Computed values

At the DFT-PBEsol level, AuLiTe4 (space group P2/c, #13) shows an average of the 6 shortest interatomic distances from the Li site of 2.954 angstrom. According to DFT-PBEsol, Ti4In2CO (space group P-3m1, #164) has a density of states at the Fermi level of 0.540 states/eV per atom. According to DFT-PBE, Ag3NiAl4 (space group R3, #146) has a volume per atom of 15.7 Å^3/atom. According to DFT-PBE, a sheet of PbFI (+0.75% biaxial strain in its plane) has an energy relative to the unstrained structure of 0.388 meV/atom and a mean normal membrane stress (tension positive) of 0.412 N/m. According to HSE06@PBE, 2H-WSe2 (space group P63/mmc) (+1.6% biaxial strain in the (0001) plane, other dimensions held) has a computed E_gap of 1.27 eV. Experimentally, WSe2 (P63/mmc) has a band gap of 1.2 eV (n-type). According to PBE+D3(BJ), InGaSSe (space group P-6m2) has an a-axis length of 3.807 angstrom, a c-axis lattice parameter of 16.11 angstrom, a ρ of 4.853 g/cm^3 and a mean nearest-neighbour (NN) spacing of 2.509 angstrom. At the DFT (LDA) level, YNbO4 (space group P21/c, #14) (-0.5% (100) biaxial strain) shows a hole effective mass (harmonic mean over directions) of 3.836 m₀, an energy relative to the unstrained structure of 0.613 meV/atom and a mean biaxial stress (tension positive) of -1.563 GPa. According to PBE+D3(BJ), CaHgF4 (space group Cmmm, #65) has a formation enthalpy of -2.65 eV per atom. At the DFT-PBE level, HfSiGeO6 (space group P2) shows a conduction-band effective mass of 0.66 m₀. At the GFN1-xTB (tight binding) level, B20 CoSi (-3% (001) biaxial strain) (remark: without LO-TO splitting) shows a highest phonon wavenumber at q = 0 (without LO–TO splitting) of 471 cm⁻¹. When unstrained CoSi (B20 cubic, P213) is measured, the highest zone-centre phonon is 423.4 cm⁻¹ (single crystal, 40 K, inelastic neutron scattering). At the GW (G0W0@PBE) level, ordered AlP0.75As0.25 (space group Amm2, #38) (+2% (001) biaxial strain) shows a computed E_gap of 1.97 eV. At the MACE-MPA-0 (machine-learned potential) level, alpha-Zr (space group P63/mmc) (+2% biaxial strain in the (10-10) plane) shows a frequency of the lowest Γ-point optical mode (negative values denote imaginary frequencies) of 64.47 cm⁻¹. According to DFT-PBE, a sheet of Nb3Se2S4 has a work function φ of 5.85 eV. At the HSE06@PBE level, SnPtS4 (space group P2/m) shows a computed E_gap of 1.29 eV. According to DFT-PBEsol, KNaSe (space group P4/nmm, #129) (cell parameters taken from NaAgSe) has a single-crystal elastic constant C13 of 62.40 GPa, a single-crystal elastic constant C33 of 79.05 GPa, a single-crystal elastic constant C44 of 1.93 GPa, a Poisson's ratio (Voigt–Reuss–Hill average) of 0.465, a longitudinal wave velocity of the polycrystalline aggregate of 4.645 km s⁻¹ and a speed of sound (shear waves, polycrystal) of 1.194 km s⁻¹. At the DFT-PBE level, CoCuAl2 (space group P4/mmm, #123) (under uniaxial strain of -3% in the [001] direction) shows an avg. transverse strain ε_T of 1.234 %. At the DFT (r2SCAN) level, CuInSSe (space group Pmm2) (-2.25% uniaxial strain along [100]) shows a volume per atom of 22.7 Å^3/atom. At the PBEsol+D3(BJ) level, InAl2Sb3 (space group I-4m2, #119) shows a computed E_gap of 0.87 eV. At the DFT (r2SCAN) level, Ir2Si (space group P63/mmc, #194) shows a ρ of 16.72 g/cm^3, a mean nearest-neighbour (NN) spacing of 2.512 angstrom, an a-axis length of 4.164 angstrom, a c-axis lattice parameter of 5.457 angstrom and an average distance from the Ir site to its first coordination shell of 2.715 angstrom. In experiments on Ir2Si (Pnma), the density is 17.066 g/cm³ (X-ray). At the DFT-PBEsol level, Pb3Si (space group P-4m2, #115) (remark: without LO-TO splitting) shows a highest phonon wavenumber at q = 0 (without LO–TO splitting) of 265 cm⁻¹. According to PET-OMat-S (machine-learned potential), V2HfTa2C5 (space group Immm, #71) (-1.6% (010) biaxial strain) has an energy relative to the unstrained structure of 11.43 meV/atom and a mean biaxial stress (tension positive) of -11.23 GPa. According to PET-OMAD-S (machine-learned potential), NaInO2 (space group R-3m) (at 20 GPa) has a volume per atom of 10.7 Å^3/atom. At the DFT-PBEsol level, argutite (GeO2) shows a Hill-averaged shear modulus G_H of 132.1 GPa, a VRH Young's modulus of 332.5 GPa, a single-crystal elastic constant C11 of 291.0 GPa, a single-crystal elastic constant C12 of 171.9 GPa and a single-crystal elastic constant C13 of 167.2 GPa. In experiments on it, the shear modulus is 150.8 GPa (rutile structure, 298 K, isotropic average), the Young's modulus is 378 GPa (tetragonal, isotropic average), the C11 is 337.2 GPa (rutile structure, 298 K), the C12 is 188.2 GPa (single crystal, ultrasonics) and the C13 is 187.4 GPa (single crystal, ultrasonics). According to PBE+D3(BJ), LaLuAl2O6 (space group R32, #155) (+2% (0001) biaxial strain) has a hole effective mass (harmonic mean over directions) of 0.925 m₀. At the DFT-PBE level, LiMg2Ag (space group Fm-3m, #225) (under uniaxial strain of -0.75% in the [111] direction) shows a volume per atom of 18.5 Å^3/atom. According to GLLB-SC, GeSiN2O (space group Cc) has a conduction-band effective mass of 0.44 m₀. According to r2SCAN+rVV10, InSb has a volume per atom of 34.8 Å^3/atom. In the lab, InSb (F-43m) shows a volume of 33.85 Å³/atom (diffraction). At the DFT-PBEsol level, Chevrel-phase NaMo6Se8 (under an applied pressure of 8 GPa) shows an electronic density of states near the Fermi level (within about 0.4 eV) of 0.507 states/eV per atom. At the MACE-MPA-0 (machine-learned potential) level, Nb2SiAs (space group P63/mmc) shows a single-crystal elastic constant C44 of 136.4 GPa, a Poisson's ratio (Voigt–Reuss–Hill average) of 0.280, a longitudinal wave velocity of the polycrystalline aggregate of 6.083 km s⁻¹, a speed of sound (shear waves, polycrystal) of 3.361 km s⁻¹ and a θ_D^el of 430.8 K. At the DFT-PBE level, rocksalt NaBr (space group Fm-3m, #225) ((001) in-plane biaxial strain of +2.4%, no out-of-plane cell relaxation) shows a mean nearest-neighbour (NN) spacing of 3.011 angstrom, a min. Na–1NN distance of 3.011 angstrom and a maximum first-shell Na–neighbour separation r_max of 3.083 angstrom. According to AM05, delafossite CuScO2 (space group R-3m, #166) has a formation enthalpy of -2.37 eV per atom. According to r2SCAN+rVV10, B2NAs (space group P-6m2) has a volume per atom of 14.6 Å^3/atom.